Calculated properties

PBE predicts that Mn3Co3Sn2 (space group P-4m2) (remark: doubtful: it includes the strain energy of another functional's geometry) has a formation energy of 0.11 eV per atom.

PBEsol predicts that wurtzite CdS (space group P6₃mc) has a volume of 25.1 Å³ per atom. Experiment gives it a volume of 25.12 Å³/atom (diffraction).

r2SCAN gives CsCl-type KBr a bulk modulus of 19 GPa. When KBr (Pm-3m) is measured, the bulk modulus is 17 GPa (CsCl structure, high-pressure phase, equation-of-state fit extrapolated to zero pressure, high-pressure X-ray diffraction).

AM05 gives ordered Ta₀.₆Nb₀.₄C (space group C2/m) (+1.2% equibiaxial strain in (010)) a density of states within about 0.2 eV of the Fermi level of 0.338 states/eV per atom.